First-principles data

PBEsol predicts that Pb₃Ca (Pm-3m) has a bulk modulus B of 44 GPa.
HSE06 gives Ga4Al3N3Sb4 (R3m) a theoretical E_g of 0.00 eV.
LDA predicts that Ni₂PdPtFe₄ (Cmmm) (external pressure of 5 GPa) (remark: doubtful) has a magnetocrystalline anisotropy energy (positive for an easy axis) of -0.044 meV/atom and a magnetocrystalline anisotropy constant K (K > 0 for an easy axis) of -0.617 MJ/m³.
HSE06@PBE gives PbCsF₃ (R3c) a theoretical E_g of 4.60 eV.
r2SCAN gives Sn (C2/m) a volume of 36.8 Å3/atom. Experimentally, Sn (I41/amd) has a volume of 27.06 Å³/atom (298 K, diffraction).
r2SCAN-L predicts that MoNb₂TaC₄ (Cm) (remark: doubtful: it includes the strain energy of another functional's geometry) has a heat of formation of -0.49 eV/atom.
HSE06 predicts that PtFeBaP₂ (F222) (-4.5% strain along [110], no Poisson relaxation) has a theoretical E_g of 0.00 eV.
SevenNet-0 (machine-learned potential) gives La4TiTeSe2 (I4/mmm) a bulk modulus B of 47 GPa.
MN12-SX predicts that ordered PbS₀.₂₅Se₀.₅Te₀.₂₅ (F222) has a strong-absorption onset (α = 10 μm⁻¹) of 2.054 eV, a R(589 nm) of 47.03 %, a refractive index at 589 nm of 5.305, a refractive index at 193 nm of 0.700 and an extinction coefficient κ (λ = 193 nm) of 1.633.
BEEF-vdW gives Sn₄Ag₃ZnBa₂ (P-4m2) (cell parameters taken from Ba₂MgAg₃Sn₄) a DOS near E_F (about ±0.2 eV) of 0.468 states/eV per atom.
LDA gives TaCsCl₆ (C2/m) (remark: doubtful: it includes the strain energy of another functional's geometry) a heat of formation of -1.74 eV/atom. When TaCsCl6 (phase not stated) is measured, the formation enthalpy is -1410 kJ/mol (single crystal, 298 K).
PBEsol predicts that Al₃ZnPt₄Ce₂ (P-4m2) (cell parameters taken from Ce₂Pt₄ZnSn₃) has a largest local spin magnetic moment μ_spin of 0.763 μB, a DOS near E_F (about ±0.2 eV) of 2.092 states/eV per atom and a spin polarization near the Fermi level of 59.16 %.